At the HSE06 hybrid DFT level, pyrite-type GeN2 shows a calculated smallest valence-to-conduction band gap at the same k-point of 4.427 eV.
In the lab, SnMoO4 (P213) shows a highest zone-centre phonon of 911 cm⁻¹ (nanostructure, Raman). According to DFT (PBEsol), SnMoO4 (I41md) (remark: not the ground state; without LO-TO splitting) has a highest phonon wavenumber at q = 0 (without LO–TO splitting) of 692 cm-1.
At the DFT (PBEsol) level, the point defect Si_Ga (next to 1 As and 3 P) in Ga6P2As3Sb (Pm) (1 out of 12) (remark: doubtful) shows a substitutional energy of 1.22 eV.
According to r²SCAN+SOC, the (101) facet of Ta-Ru-Al compound Ta2Ru3Al (P4/mmm) (d_slab = 11.8 Å) has a calculated band-gap energy of 0.00 eV.
According to rVV10, In2Sn2BiSb (Pm) has a density of states within about 0.4 eV of the Fermi energy of 0.441 states/eV per atom.
At the HSE06+D3(BJ) level, the point defect Ta_Zr in ZrBr2I2 (P-1) (1 out of 6) shows a calculated HOMO-LUMO energy gap ΔEHL of 1.478 eV, a net magnetic moment of the simulation cell (spin only) of 1 μ_B and a maximum local spin moment of 0.731 μ_B.
According to rVV10, Ga7AlSe6S2 (P3m1) has a calculated largest eigenvalue gap in the neighborhood of the Fermi level of 0.577 eV and a calculated HOMO-LUMO energy gap ΔEHL of 0.577 eV.
According to DFT (PBEsol), the (100) facet of Ti-Ta-Ni-Al compound Ti2TaNi2Al5 (P4/mbm) (d_slab = 8.6 Å) has a density of states within about 0.2 eV of the Fermi energy of 0.510 states/eV per atom.
At the HSE06 hybrid DFT level, the (100) facet of InGaPAs (Pmm2) (d_slab = 10.1 Å) shows a calculated band-gap energy of 1.38 eV.
At the r2SCAN meta-GGA level, the point defect Zr_Ta in HfTaN (hafnium tantalum nitride) (P4/nmm) (1 out of 8) shows a substitutional energy of 0.46 eV.
At the r2SCAN meta-GGA level, the (100) facet of Cs2MnF2Cl4 (I4/mmm) (d_slab = 13.8 Å) shows a surface energy per unit area of 0.12 J m-2.
At the r2SCAN meta-GGA level, the point defect Ta_Sn in a sheet of SnTeS4 (1 out of 12) (remark: doubtful) shows a substitutional energy of -2.11 eV.
At the HSE06 hybrid DFT level, the (100) facet of Sc3Se2S (Immm) (d_slab = 7.5 Å) shows a density of states within about 0.2 eV of the Fermi energy of 0.402 states/eV per atom.
According to HSEsol+SOC, the (110) facet of Sr2HgGe (strontium mercury germanide) (Fm-3m) (d_slab = 13.6 Å) has a calculated band-gap energy of 0.00 eV.
According to r²SCAN+D3(BJ), the point defect Bi_Pt (site 2 of 2) in ZrTa2Pt2Se10 (zirconium tantalum platinum selenide) (P3m1) (1 out of 6) has a density of states within about 0.4 eV of the Fermi energy of 0.329 states/eV per atom.
According to MACE-MPA-0 (machine-learned potential), a vanadium-for-Hf substitution in HfNiP (hafnium nickel phosphide) (Pnma) (1 out of 8) has a substitutional energy of 1.17 eV.